{"formula": "tetragonal SnHg2GeP4", "sg": "I-4", "case": "in the Hg2SnSiP4 lattice", "xc": "PBEsol", "remark": "without LO-TO splitting", "top optical phonon [cm-1]": 373}
{"formula": "BeHg2Zn2Se5", "sg": "I-4m2", "case": "-2.4% uniaxial strain along [100]", "xc": "PBEsol", "remark": "without LO-TO splitting", "top optical phonon [cm-1]": 479}
{"formula": "orthorhombic LuAcSe3", "sg": "Cmcm", "xc": "HISS", "remark": "without LO-TO splitting", "top optical phonon [cm-1]": 216}
{"formula": "tungstenite (tungsten disulphide)", "sg": "P63/mmc", "case": "[0001], [1-100] shear strain component = +2.25%", "experimental value": "unstrained WS2 (P63/mmc): highest zone-centre phonon = 438.3 cm⁻¹ (powder, 300 K, infrared reflectance)", "xc": "rev-vdW-DF2", "remark": "without LO-TO splitting", "top optical phonon [cm-1]": 433}
{"formula": "BaNbNO2", "sg": "P4mm", "xc": "r²SCAN", "remark": "without LO-TO splitting", "top optical phonon [cm-1]": 806}
{"formula": "monoclinic SnSH2", "sg": "Cm", "xc": "rev-vdW-DF2", "remark": "without LO-TO splitting", "top optical phonon [cm-1]": 4253}
{"formula": "K2CuBi", "sg": "Cmcm", "xc": "r²SCAN+D4", "remark": "without LO-TO splitting", "top optical phonon [cm-1]": 220}
{"formula": "tetragonal AuPd2Zr", "sg": "I4/mmm", "case": "pressurized to 20 GPa", "xc": "PET-OMat-S (machine-learned potential)", "remark": "without LO-TO splitting", "top optical phonon [cm-1]": 213}
{"formula": "orthorhombic ZnCd3Te4", "sg": "Amm2", "case": "-1.5% [100] uniaxial strain", "xc": "PBE0-1/3", "remark": "without LO-TO splitting", "top optical phonon [cm-1]": 163}
{"formula": "LaYAgZn", "sg": "P4mm", "xc": "PBEsol", "remark": "without LO-TO splitting", "top optical phonon [cm-1]": 139}
{"formula": "Cd3ZnSe4", "sg": "Amm2", "xc": "r²SCAN", "remark": "without LO-TO splitting", "top optical phonon [cm-1]": 195}
{"formula": "tetragonal Li3PSe4 (lithium tetraselenophosphate)", "sg": "I-42m", "xc": "PBEsol", "remark": "without LO-TO splitting", "top optical phonon [cm-1]": 424}
{"formula": "Ag2CdZrS4", "sg": "I-42m", "case": "-1.5% biaxial strain in the (100) plane", "xc": "HSE06", "remark": "without LO-TO splitting", "top optical phonon [cm-1]": 368}
{"formula": "orthorhombic Ta3Nb", "sg": "Immm", "case": "pressurized to 8 GPa", "xc": "HSE06", "remark": "without LO-TO splitting", "top optical phonon [cm-1]": 212}
{"formula": "rhombohedral Al2In2PSb3", "sg": "R3m", "xc": "PBEsol", "remark": "without LO-TO splitting", "top optical phonon [cm-1]": 404}
{"formula": "Hf4W", "sg": "I4/m", "xc": "r²SCAN", "remark": "without LO-TO splitting", "top optical phonon [cm-1]": 160}